{"compound": "Rb4HCl3", "space_group": "P4/mmm", "system": "(110) surface, 9.7 Å film", "method": "GGA-PBEsol", "conduction band minimum below the vacuum level [eV]": 0.95}
{"compound": "LiCuBr2", "space_group": "P-4m2", "system": "sheet, 2 layers", "method": "HSE06", "conduction band minimum below the vacuum level [eV]": 2.84}
{"compound": "monoclinic GeSi2N4", "space_group": "P21/m", "system": "(010) slab, 7.4 Å thick layer", "method": "GGA-PBEsol", "conduction band minimum below the vacuum level [eV]": 4.89}
{"compound": "hexagonal Ca4Sb2Se", "space_group": "P-6m2", "system": "(11-20) slab, 7.4 Å thick layer", "method": "HSE06", "conduction band minimum below the vacuum level [eV]": 2.72}
{"compound": "monoclinic Te8Se", "space_group": "C2", "system": "(100) slab, 14.8 Å thick layer", "method": "GGA-PBE", "conduction band minimum below the vacuum level [eV]": 4.15}
{"compound": "AlSb (aluminum antimonide)", "system": "(110) slab, 15.4 Å thick layer", "experiment": "electron affinity 3.65 eV (single crystal, (110) face, photoelectric threshold minus gap)", "method": "HSE06@PBE", "conduction band minimum below the vacuum level [eV]": 3.95}
{"compound": "monoclinic HfO2", "space_group": "P21/c", "system": "(001) surface, 13.1 Å film", "experiment": "HfO2 (phase not stated): electron affinity 2.5 eV", "method": "LDA", "conduction band minimum below the vacuum level [eV]": 3.77}
{"compound": "BiInSb2Te6", "space_group": "Cm", "system": "sheet, 2 layers", "method": "PBE+D3(BJ)", "remark": "doubtful", "conduction band minimum below the vacuum level [eV]": 4.52}
{"compound": "hexagonal PbBr2 (lead dibromide)", "space_group": "P63mc", "system": "2D form, 1 monolayer", "method": "GGA-PBEsol", "conduction band minimum below the vacuum level [eV]": 4.01}
{"compound": "rhombohedral CdMnS2", "space_group": "R3m", "system": "(11-20) slab, 8.2 Å thick layer", "method": "GGA-PBE", "remark": "not the ground state", "conduction band minimum below the vacuum level [eV]": 4.27}
{"compound": "trigonal Hg3S2Te", "space_group": "P3m1", "system": "(11-20) slab, 6.6 Å thick layer", "method": "r²SCAN", "conduction band minimum below the vacuum level [eV]": 4.47}
{"compound": "α-germanium monoselenide", "space_group": "Pnma", "system": "2D form, thickness of 2 layers", "experiment": "GeSe (Pnma): electron affinity 4.27 eV (ionisation energy less the band gap)", "method": "PBE0@PBE", "conduction band minimum below the vacuum level [eV]": 3.01}
{"compound": "tetragonal BeCdSn2P4", "space_group": "I-4", "system": "(100) slab, 14.2 Å thick layer", "method": "PBE+D3", "conduction band minimum below the vacuum level [eV]": 4.49}
{"compound": "rhombohedral Sn2CGe", "space_group": "R3m", "system": "(11-20) slab, 5.9 Å thick layer", "method": "LDA", "conduction band minimum below the vacuum level [eV]": 4.28}
{"compound": "rhombohedral ordered Mg0.5Cd0.25Zn0.25O", "space_group": "R3m", "system": "(11-20) slab, 4.7 Å thick layer", "method": "GGA-PBE", "conduction band minimum below the vacuum level [eV]": 4.11}
{"compound": "BaSnF4 (barium tetrafluorostannate)", "system": "neutral Sn vacancy in a sheet, calculated in a cell of 24 atoms", "method": "PBE+D3", "remark": "doubtful", "conduction band minimum below the vacuum level [eV]": 4.55}
{"compound": "rhombohedral GeSb2S2Te2", "space_group": "R3m", "system": "2D form, 1 monolayer", "method": "LDA", "remark": "doubtful", "conduction band minimum below the vacuum level [eV]": 5.00}
{"compound": "Janus SnSSe", "system": "2D form, thickness of 4 layers", "method": "HSE06@PBE", "remark": "doubtful", "conduction band minimum below the vacuum level [eV]": 5.77}
{"compound": "monoclinic ordered Mg0.75Zn0.25O", "space_group": "C2/m", "system": "(010) slab, 6.0 Å thick layer", "method": "HSE06", "conduction band minimum below the vacuum level [eV]": 2.81}
{"compound": "In5GaP6", "space_group": "P31m", "system": "(10-10) surface, 6.2 Å film", "method": "PW91", "conduction band minimum below the vacuum level [eV]": 4.24}
{"compound": "trigonal ordered InP0.5As0.5", "space_group": "P3m1", "system": "(11-20) slab, 4.2 Å thick layer", "method": "HSE06@PBE", "conduction band minimum below the vacuum level [eV]": 3.32}
{"compound": "corundum-type In2O3", "space_group": "R-3c", "system": "(0001) surface, 7.3 Å film", "experiment": "In2O3 (Ia-3): electron affinity 4.5 eV", "method": "GGA-PBE", "conduction band minimum below the vacuum level [eV]": 5.00}
{"compound": "monoclinic SnPtS2Se2", "space_group": "Pm", "system": "2D form, 1 monolayer", "method": "HSE06", "remark": "doubtful", "conduction band minimum below the vacuum level [eV]": 4.77}
{"compound": "tetragonal Li3PSe4 (lithium tetraselenophosphate)", "space_group": "I-42m", "system": "(100) slab, 14.9 Å thick layer", "method": "RPBE+D3", "conduction band minimum below the vacuum level [eV]": 3.89}
{"compound": "rutile titania", "space_group": "P42/mnm", "system": "(001) slab, 5.9 Å thick layer", "experiment": "TiO2 (rutile, P42/mnm): electron affinity 4 eV", "method": "PBE+U", "conduction band minimum below the vacuum level [eV]": 3.70}
{"compound": "monoclinic NaInSeTe", "space_group": "C2/m", "system": "(100) slab, 8.0 Å thick layer", "method": "HSE06@PBE", "conduction band minimum below the vacuum level [eV]": 3.66}
{"compound": "zinc blende boron phosphide", "space_group": "F-43m", "system": "(110) slab, 11.3 Å thick layer", "method": "HSE06@PBE", "conduction band minimum below the vacuum level [eV]": 4.92}
{"compound": "Ruddlesden-Popper rubidium tetrachlorocadmate", "system": "(100) slab, 13.0 Å thick layer", "method": "r²SCAN", "conduction band minimum below the vacuum level [eV]": 2.67}
{"compound": "trigonal ordered Cd0.5Zn0.5S0.5Se0.5", "space_group": "P3m1", "system": "(11-20) slab, 6.1 Å thick layer", "method": "GGA-PBE", "conduction band minimum below the vacuum level [eV]": 3.94}
{"compound": "YSc2In2N5", "space_group": "C2/m", "system": "(110) surface, 9.4 Å film", "method": "GGA-PBE", "conduction band minimum below the vacuum level [eV]": 3.30}
{"compound": "β-silver aluminum oxide", "system": "(010) slab, 3.4 Å thick layer", "method": "r²SCAN", "conduction band minimum below the vacuum level [eV]": 4.37}
{"compound": "gamma-SnF2", "space_group": "P41212", "system": "(001) surface, 10.3 Å film", "method": "GGA-PBEsol", "conduction band minimum below the vacuum level [eV]": 2.64}